Computed values

hexagonal WO3 in P6/mmm was studied in GGA-PBE, where its a-axis length equals 7.459 Å, its lattice constant c equals 3.834 Å, its density equals 6.251 g/cm^3, its average distance from each atom to its closest neighbor equals 1.919 Å, its smallest first-neighbour distance of tungsten equals 1.917 Å and its maximum distance from W to its first-shell neighbors equals 1.920 Å. When WO3 (P6/mmm) is measured, a = 7.298, c = 3.899 Å (powder, diffraction). When WO3 (monoclinic, P21/c) is measured, the density is 7.2 g/cm³.

Ca2InVO6 in P21/c, #14 was studied in GGA-PBE, where its a-axis length equals 8.157 Å, its length of lattice vector b equals 5.384 Å, its lattice constant c equals 5.630 Å, its density equals 4.593 g/cm^3, its average distance from each atom to its closest neighbor equals 2.016 Å and its cell angle beta (conventional cell) equals 90.54 °.

Within GGA-PBEsol, Fe4Co3Ni in Cmmm, #65 is found to have an a-axis length of 5.810 Å, a density of 8.598 g/cm^3, an average distance from each atom to its closest neighbor of 2.423 Å and a smallest first-neighbour distance of iron of 2.414 Å.

Within GGA-PBEsol, SrMgCuSb2 in P3m1, #156 is found to have an a-axis length of 4.438 Å, a lattice constant c of 7.838 Å, a density of 5.203 g/cm^3 and an average distance from each atom to its closest neighbor of 2.838 Å.

A free-standing 2D crystal of NbSnS4 (uniaxially strained in-plane by +0.75%, normal to a shortest lattice vector) was studied in GGA-PBEsol, where its a-axis length equals 3.488 Å, its length of lattice vector b equals 6.452 Å, its average distance from each atom to its closest neighbor equals 2.485 Å, its thickness d from the bottommost to the topmost atom equals 2.874 Å, its smallest first-neighbour distance of sulfur equals 2.462 Å and its maximum distance from S to its first-shell neighbors equals 2.630 Å.

La2IrIn8 in P4/mmm, #123 (biaxially strained by +2.4% in the (001) plane) was studied in r²SCAN, where its a-axis length equals 4.845 Å, its lattice constant c equals 12.21 Å, its density equals 8.042 g/cm^3, its average distance from each atom to its closest neighbor equals 3.108 Å, its smallest first-neighbour distance of lanthanum equals 3.318 Å and its maximum distance from La to its first-shell neighbors equals 3.712 Å. In experiments on unstrained La2IrIn8 (P4/mmm), a = 4.706, c = 12.312 Å (293 K, diffraction).

Ruddlesden-Popper Sr2ZrO4 (biaxially strained by +0.8% in the (001) plane) was studied in r²SCAN, where its a-axis length equals 4.156 Å, its lattice constant c equals 12.72 Å, its density equals 4.996 g/cm^3, its average distance from each atom to its closest neighbor equals 2.175 Å, its smallest first-neighbour distance of zirconium equals 2.078 Å and its maximum distance from Zr to its first-shell neighbors equals 2.102 Å.

WC-type NbN in P-6m2 (at 10 GPa) was studied in GGA-PBE, where its a-axis length equals 2.928 Å, its lattice constant c equals 2.856 Å, its density equals 8.370 g/cm^3, its average distance from each atom to its closest neighbor equals 2.213 Å, its smallest first-neighbour distance of nitrogen equals 2.213 Å and its maximum distance from N to its first-shell neighbors equals 2.213 Å. As measured, NbN (B1 (NaCl), Fm-3m) at ambient pressure has a density of 8.43 g/cm³. As measured, NbN (WC type, P-6m2) at ambient pressure has a = 2.95 Å (Nb-rich limit of homogeneity range).

Within r²SCAN, hcp Sc is found to have an a-axis length of 3.329 Å, a lattice constant c of 5.192 Å, a density of 2.997 g/cm^3, an average distance from each atom to its closest neighbor of 3.230 Å, a smallest first-neighbour distance of scandium of 3.230 Å and a maximum distance from Sc to its first-shell neighbors of 3.329 Å. In the lab, Sc (P63/mmc) shows a = 3.31 Å (hexagonal) and a density of 2.989 g/cm³ (hexagonal).

Within PBE+U, Ti2CrNiO6 in R3, #146 is found to have an a-axis length of 5.086 Å and a lattice constant c of 14.05 Å.

TiSi in Cmmm (+3% biaxial strain in the (001) plane) was studied in GGA-PBE, where its a-axis length equals 3.764 Å, its length of lattice vector b equals 4.314 Å, its lattice constant c equals 3.719 Å, its density equals 4.178 g/cm^3, its average distance from each atom to its closest neighbor equals 2.645 Å and its smallest first-neighbour distance of silicon equals 2.645 Å. When unstrained TiSi (Pnma) is measured, the density is 4.32 g/cm³ (X-ray).

A free-standing 2D crystal of WMo3S8 was studied in r²SCAN, where its a-axis length equals 3.183 Å, its length of lattice vector b equals 11.03 Å, its average distance from each atom to its closest neighbor equals 2.405 Å, its thickness d from the bottommost to the topmost atom equals 3.112 Å, its smallest first-neighbour distance of tungsten equals 2.402 Å and its maximum distance from W to its first-shell neighbors equals 2.408 Å.

RuCo3NiSi10 in Cm was studied in r²SCAN, where its a-axis length equals 12.62 Å, its length of lattice vector b equals 3.767 Å, its lattice constant c equals 9.359 Å, its density equals 5.244 g/cm^3, its average distance from each atom to its closest neighbor equals 2.304 Å and its cell angle beta (conventional cell) equals 118.5 °.

Fe2RuPd2Ni3 in Pmm2, #25 (biaxially strained by -0.75% in the (010) plane) was studied in GGA-PBE, where its a-axis length equals 3.700 Å, its length of lattice vector b equals 3.837 Å, its lattice constant c equals 7.149 Å, its density equals 9.844 g/cm^3, its average distance from each atom to its closest neighbor equals 2.514 Å and its smallest first-neighbour distance of nickel equals 2.458 Å.

Na2TaNbO6 in R3 was studied in GGA-PBEsol, where its a-axis length equals 5.492 Å, its lattice constant c equals 13.65 Å, its density equals 5.808 g/cm^3 and its average distance from each atom to its closest neighbor equals 2.020 Å.

NaSr2LaTi4O12 in P-42m (+0.8% biaxial strain in the (001) plane) was studied in GGA-PBE, where its a-axis length equals 5.565 Å, its lattice constant c equals 7.846 Å, its density equals 4.925 g/cm^3, its average distance from each atom to its closest neighbor equals 2.096 Å, its smallest first-neighbour distance of lanthanum equals 2.541 Å and its maximum distance from La to its first-shell neighbors equals 2.924 Å.

MnFe2Ni9 in P4/mmm, #123 (biaxially strained by +1.6% in the (001) plane) was studied in GGA-PBEsol, where its a-axis length equals 3.552 Å, its lattice constant c equals 10.29 Å, its density equals 8.892 g/cm^3, its average distance from each atom to its closest neighbor equals 2.458 Å, its smallest first-neighbour distance of manganese equals 2.491 Å and its maximum distance from Mn to its first-shell neighbors equals 2.511 Å.

TiCu in P-6m2, #187 was studied in GGA-PBEsol, where its a-axis length equals 2.655 Å, its lattice constant c equals 4.527 Å, its density equals 6.695 g/cm^3, its average distance from each atom to its closest neighbor equals 2.655 Å, its smallest first-neighbour distance of copper equals 2.655 Å and its maximum distance from Cu to its first-shell neighbors equals 2.734 Å. As measured, TiCu (amorphous) has a density of 6.25 g/cm³.

TiNbO4 in P-4m2 was studied in GGA-PBE, where its a-axis length equals 3.481 Å, its lattice constant c equals 5.228 Å, its density equals 5.367 g/cm^3, its average distance from each atom to its closest neighbor equals 1.964 Å, its smallest first-neighbour distance of oxygen equals 1.961 Å and its maximum distance from O to its first-shell neighbors equals 1.968 Å.

Mo6C5 in C2/m, #12 (under uniaxial strain of +1% in the [100] direction) was studied in GGA-PBEsol, where its a-axis length equals 5.358 Å, its length of lattice vector b equals 9.202 Å, its lattice constant c equals 5.257 Å, its density equals 8.653 g/cm^3, its average distance from each atom to its closest neighbor equals 2.069 Å and its smallest first-neighbour distance of carbon equals 1.997 Å.

Rb2HfClI5 in I4mm, #107 (at 2 GPa) was studied in GGA-PBE, where its a-axis length equals 8.001 Å, its lattice constant c equals 10.68 Å, its density equals 4.951 g/cm^3, its average distance from each atom to its closest neighbor equals 2.973 Å and its first-shell ⟨d⟩ at the Hf site equals 2.405 Å.

Ga2BAs3 in P3m1, #156 was studied in r²SCAN, where its a-axis length equals 3.811 Å, its lattice constant c equals 9.415 Å, its density equals 5.260 g/cm^3, its average distance from each atom to its closest neighbor equals 2.263 Å, its smallest first-neighbour distance of arsenic equals 2.069 Å and its maximum distance from As to its first-shell neighbors equals 2.446 Å.

Within rev-vdW-DF2, NiTiCl6 in R3, #146 (biaxially strained by -3% in the (0001) plane) is found to have an a-axis length of 5.801 Å, a lattice constant c of 17.31 Å, a density of 3.152 g/cm^3, an average distance from each atom to its closest neighbor of 2.344 Å, a smallest first-neighbour distance of titanium of 2.342 Å and a maximum distance from Ti to its first-shell neighbors of 2.342 Å.

Within r²SCAN, Li2AuIn in F-43m, #216 (at 5 GPa) is found to have an a-axis length of 6.329 Å, a density of 8.534 g/cm^3 and an average distance from each atom to its closest neighbor of 2.740 Å. Measurements on Li2AuIn (F-43m) at ambient pressure find a = 6.466 Å (diffraction).

Within GGA-PBEsol, Co2PtPd in Pmmm (+0.75% biaxial strain in the (001) plane) is found to have an a-axis length of 2.659 Å, a length of lattice vector b of 3.698 Å, a lattice constant c of 5.256 Å, a density of 13.47 g/cm^3, an average distance from each atom to its closest neighbor of 2.613 Å and a smallest first-neighbour distance of palladium of 2.628 Å.

Within PBE+U, Ba2Co2CrF12 in P-1, #2 is found to have an a-axis length of 5.434 Å, a length of lattice vector b of 6.879 Å and a lattice constant c of 7.613 Å.

spinel MgGa2O4 in Fd-3m was studied in GGA-PBEsol, where its a-axis length equals 8.365 Å, its density equals 5.169 g/cm^3, its average distance from each atom to its closest neighbor equals 1.981 Å, its smallest first-neighbour distance of oxygen equals 1.972 Å and its maximum distance from O to its first-shell neighbors equals 2.002 Å. In the lab, it shows a = 8.281 Å (spinel, single crystal) and a density of 5.298 g/cm³ (spinel, X-ray density).

Si2N2O in Cmc21, #36 (biaxially strained by +3% in the (001) plane) was studied in GGA-PBEsol, where its a-axis length equals 9.199 Å, its length of lattice vector b equals 5.687 Å, its lattice constant c equals 4.813 Å, its density equals 2.643 g/cm^3, its average distance from each atom to its closest neighbor equals 1.687 Å and its smallest first-neighbour distance of silicon equals 1.655 Å. As measured, Si2N2O (Cmc21) has a = 8.871, b = 5.491, c = 4.85 Å (diffraction, on the paper's own axes). As measured, unstrained Si2N2O (sinoite, Cmc21) has a density of 2.84 g/cm³ (calculated density).

WVO4 in Cmmm, #65 (under uniaxial strain of -2.4% in the [100] direction) was studied in GGA-PBE, where its a-axis length equals 6.485 Å, its length of lattice vector b equals 6.839 Å, its lattice constant c equals 2.901 Å, its density equals 7.712 g/cm^3, its average distance from each atom to its closest neighbor equals 1.953 Å and its smallest first-neighbour distance of vanadium equals 1.965 Å.

Within GGA-PBEsol, La2AgAl in P4/mmm (at 6 GPa) is found to have an a-axis length of 3.437 Å, a lattice constant c of 8.064 Å, a density of 7.193 g/cm^3, an average distance from each atom to its closest neighbor of 3.153 Å and an average distance from the Al site to its 8 nearest neighbors of 3.149 Å.

GaAlNP in P3m1, #156 was studied in GGA-PBE, where its a-axis length equals 3.519 Å, its lattice constant c equals 11.70 Å, its density equals 3.749 g/cm^3, its average distance from each atom to its closest neighbor equals 2.063 Å, its smallest first-neighbour distance of nitrogen equals 1.908 Å and its maximum distance from N to its first-shell neighbors equals 2.108 Å.

Within GGA-PBE, In5Ga2P4As3 in R3m is found to have an a-axis length of 4.191 Å, a lattice constant c of 72.18 Å, a density of 4.819 g/cm^3 and an average distance from each atom to its closest neighbor of 2.545 Å.